First-principles data

At the LDA level, tetragonal Cd3IrAu2 [#123] (keeping the Mg3IrAu2 lattice) shows a calculated energy band gap of 0.0 eV. According to vdW-DF3-opt1, orthorhombic MoP2 [#36] (biaxially strained by -1% in the (100) plane) has a calculated energy band gap of 0.0 eV. In experiments on unstrained MoP2 (orthorhombic Cmc21), the band gap is 0 eV (metallic, no gap). At the HSE06 level, rhombohedral CsNa2As [#160] shows a calculated energy band gap of 0.5 eV. At the HSE06 level, Ga2AlAsSe3 [Cm] shows a calculated energy band gap of 1.2 eV. At the HSEsol+SOC level, rhombohedral Hf2V3Co [#166] shows a calculated energy band gap of 0.0 eV. According to HSE06, hexagonal AgAlO2 [#194] (under +3.38% shear between [11-20] and [0001]) has a calculated energy band gap of 2.9 eV. In the lab, unstrained AgAlO2 (Pna21) shows a band gap of 2.83 eV. According to N12-SX, tetragonal MgAg2SiSe4 [#121] (+3% strain along [001], no Poisson relaxation) has a calculated energy band gap of 1.8 eV. At the LDA level, HfSSe [P3m1] shows a calculated energy band gap of 0.6 eV. According to optB88-vdW, Mo2Si3C5 [R3m] (-1.5% uniaxial strain along [0001]) has a calculated energy band gap of 0.0 eV. At the HSE06 level, orthorhombic Sr2CdO3 [#71] shows a calculated energy band gap of 3.2 eV. According to rVV10, trigonal Mo2SSeTe2 [#156] has a calculated energy band gap of 0.2 eV. According to HSE06, rhombohedral ordered InAs0.75Sb0.25 [#160] (biaxially strained by -0.5% in the (0001) plane) has a calculated energy band gap of 0.0 eV. According to PBEsol, CsCl-type CoSi [Pm-3m] (+2.25% shear strain between [001] and [110]) has a calculated energy band gap of 0.0 eV. According to LDA, monoclinic MgV2S4O2 [#8] has a calculated energy band gap of 0.0 eV. According to HSE06, Sn2MoS3Te3 [P3m1] has a calculated energy band gap of 0.0 eV. According to HSE06, orthorhombic Pb3Ge2Si [#44] has a calculated energy band gap of 0.0 eV.